[HSEsol] GdCd4O(BO3)3 (space group #8): computed lowest direct bandgap = 3.77 eV
[rev-vdW-DF2] ilmenite NiTiO3 (space group R-3): computed lowest direct bandgap = 1.17 eV
[B3LYP] HgIn2Te4 (space group #121), using the r2SCAN-rVV10 relaxed structure: computed lowest direct bandgap = 1.45 eV [observed: band gap 0.9 eV (defect stannite, single crystal, 300 K, direct, E perpendicular to c, electroreflectance)]
[r2SCANh] orthorhombic Ag2SO4: computed lowest direct bandgap = 2.92 eV
[r2SCAN0] defect chalcopyrite ZnGa2Se4: computed lowest direct bandgap = 3.54 eV [observed: band gap 2.2 eV (defect chalcopyrite, 298 K, approximate)]
[r2SCAN0] CaNb2O6 (space group #60): computed lowest direct bandgap = 6.63 eV
[DD-r2SCANH with spin-orbit coupling] wurtzite CdS (space group #186), using the r2SCAN-rVV10 relaxed structure: computed lowest direct bandgap = 2.74 eV [observed: band gap 2.42 eV (wurtzite, at Γ)]
[GGA-PBEsol] NaSc(SeO3)2 (space group Pnma): computed lowest direct bandgap = 3.86 eV [observed: optical gap 5.5 eV (298 K, UV-vis diffuse reflectance)]